Computed values

PET-OMAD-S (machine-learned potential) gives BaAlCuAs2 (I-4m2) an elastic constant C44 of 20.60 GPa, a Poisson's ratio (Hill average) of 0.301, a longitudinal speed of sound in a polycrystal of 4.013 km/s, a transverse speed of sound in a polycrystal of 2.141 km/s and an elastic Debye temperature of 256.3 K.
MACE-MPA-0 (machine-learned potential) predicts that P₃SiZr₂ (P4̄m2, no. 115) has a shear modulus (Hill average) of 89.91 GPa, a Young's modulus (Hill average) of 224.1 GPa, an elastic constant C11 of 284.7 GPa, an elastic constant C12 of 79.01 GPa, an elastic constant C13 of 84.29 GPa and an elastic constant C33 of 259.9 GPa.
LAK predicts that ordered In₀.₅Ga₀.₅S (I4/mcm, no. 140) (remark: doubtful: the gap is so narrow that the bands may be crossed or inverted) has a calculated smallest direct gap of 0.423 eV.
AM05 predicts that ordered AlAs₀.₂₅Sb₀.₇₅ (Amm2, no. 38) has a calculated smallest direct gap of 0.475 eV.
mTASK predicts that CsInS₂ (R3̄m, no. 166) has a mean electron mass of 0.46 electron masses.
HSE06 gives BiSbV2O8 (P2) a calculated band gap of 3.7 eV.
PBEsol gives ClI₃RbSTa (P1, no. 1) an energy of formation of -1.1 eV per atom.
HSE06 gives BiCoS (Pmn2₁, no. 31) a shear modulus (Hill average) of 75.22 GPa, a Young's modulus (Hill average) of 182.2 GPa, a Poisson's ratio (Hill average) of 0.211, a longitudinal speed of sound in a polycrystal of 4.729 km/s, a transverse speed of sound in a polycrystal of 2.862 km/s and an elastic Debye temperature of 358.8 K.
PBEsol gives Fe₂GaY₂ (Immm, no. 71) a longitudinal speed of sound in a polycrystal of 4.681 km/s, a transverse speed of sound in a polycrystal of 2.366 km/s and an elastic Debye temperature of 301.7 K.
HSE06 gives AuInYZn (F4̄3m, no. 216) (remark: doubtful: it includes the strain energy of another functional's geometry) an energy of formation of -0.6 eV per atom.
r²SCAN gives tetragonal scheelite BiVO4 (I41/a) (-2% biaxial strain in the (001) plane) a strain normal to the (001) plane of 2.279 %.
SG4 gives CaMgTe₅Zn₃ (Imm2, no. 44) a calculated band gap of 1.3 eV.
SevenNet-0 (machine-learned potential) gives C₄Cr₃Mo₂Nb₂V (I4mm, no. 107) an energy of formation of -0.2 eV per atom.
r²SCAN gives Ag₂Au₄La₅Y (I4mm, no. 107) an energy of formation of -0.7 eV per atom.
PBEsol gives ZrAgIn2 (P4/mmm) an elastic Debye temperature of 292.4 K.
LDA predicts that BY₂ (R3̄m, no. 166) (cell parameters taken from Y₂C) has a calculated band gap of 0.0 eV.
PBEsol predicts that BaSe₃Ti (P4mm, no. 99) has an energy of formation of -1.5 eV per atom.
rVV10 predicts that S₂Se₂TaW (P3m1, no. 156) (+2% (0001) biaxial strain) has a volume of 21 Å³ per atom.
PBEsol gives Al₂As₅Ga₂In (Imm2, no. 44) a hole mass (harmonic mean over directions) of 0.131 m_e, a shear modulus (Hill average) of 37.67 GPa, a Young's modulus (Hill average) of 95.21 GPa, a highest zone-centre vibration of the computed cell of 353.2 cm⁻¹, a Poisson's ratio (Hill average) of 0.264 and a Vickers hardness (empirical estimate) of 5.688 GPa.
WC predicts that GaMgNiRu (Pmmm, no. 47) has a density of states within about 0.2 eV of the Fermi level of 0.474 states/eV per atom and a mean Fermi velocity of 4.256 10⁵ m/s.
r²SCAN predicts that Sc3Cu2Al (P4/mmm) has a density of 4.498 g/cm³, a mean distance to the nearest neighbour of 2.810 Å, a lattice constant a of 3.262 Å, a lattice constant c of 10.02 Å and a mean distance from the Sc site to its 12 nearest neighbours of 2.980 Å.
WC gives rocksalt OSr (strained +3.6% in shear between [001] and [110]) (remark: without LO-TO splitting) a top optical phonon of 221 cm⁻¹. As measured, unstrained OSr (Fm-3m) has a highest zone-centre phonon of 227 cm⁻¹ (infrared dielectric response).
r²SCAN gives C15 Cr₂Zr (Fd3̄m, no. 227) a volume of 15 Å³ per atom. As measured, Cr2Zr (Fd-3m) has a volume of 15.65 Å³/atom (diffraction).
PET-OMat-S (machine-learned potential) predicts that ordered Sn₀.₂₅Si₀.₇₅ (P3m1, no. 156) (-3% [0001] uniaxial strain) has an energy relative to the unstrained cell of 9.895 meV/atom and a uniaxial stress, positive in tension of -4.488 GPa.
PET-MAD-S 1.6 (machine-learned potential) predicts that HfO₄Zn₂ (Imma, no. 74) has a shear modulus (Hill average) of 62.84 GPa, a Young's modulus (Hill average) of 166.6 GPa, a Poisson's ratio (Hill average) of 0.325, a longitudinal speed of sound in a polycrystal of 5.659 km/s, a transverse speed of sound in a polycrystal of 2.880 km/s and an elastic Debye temperature of 423.4 K.
PBEsol gives PbSSeSn (R3m, no. 160) an energy of formation of -0.5 eV per atom.
r²SCAN gives Au₂InO₄ (I4₁/a, no. 88) a lowest optical phonon at the zone centre (negative if imaginary) of 19.63 cm⁻¹.
PET-OMat-S (machine-learned potential) gives InAlGa2Sb3As (Pm) a shear modulus (Hill average) of 24.25 GPa, a Young's modulus (Hill average) of 61.48 GPa, a Poisson's ratio (Hill average) of 0.267, a Vickers hardness (empirical estimate) of 3.662 GPa, a longitudinal speed of sound in a polycrystal of 3.919 km/s and a transverse speed of sound in a polycrystal of 2.208 km/s.
RPA@r2SCAN gives Rh2CuAl (Fm-3m) an energy of formation of -0.5 eV per atom.
PBEsol gives Sc3In3Ga2N8 (P2/m) a static permittivity of 72.
RPA@r2SCAN gives AlCuNiZr (F4̄3m, no. 216) an energy of formation of -0.5 eV per atom.
TASK predicts that Cd₂SeTe₃Zn₂ (Pmm2, no. 25) has a mean electron mass of 0.14 electron masses.